Calculated properties

Formula  Symmetry  Method  Mean atomic volume [Å³/atom]  expt.
Cd4Ac4As3PO4  I4mm  r²SCAN  22.0  -
TaNb3N4O4  Cm  LDA  13.2  -
zinc tungsten oxide (ZnWO4)  P21/c  SevenNet-0 (machine-learned potential)  11.8  ZnWO4 (P2/c): volume = 11.07 Å³/atom (293 K, diffraction)
Ca-Cd compound CaCd2  P63/mmc  r²SCAN  24.9  -
Pt4HfS2Se8  Cm  r²SCAN+D3(BJ)  22.3  -
Nb-W-Mo compound Nb3W2Mo2  Fmmm  PBEsol  16.3  -
ZnSr2SbP  Ima2  PBEsol  27.7  -
Mg3NiAu2  P4/mmm  r²SCAN  16.2  -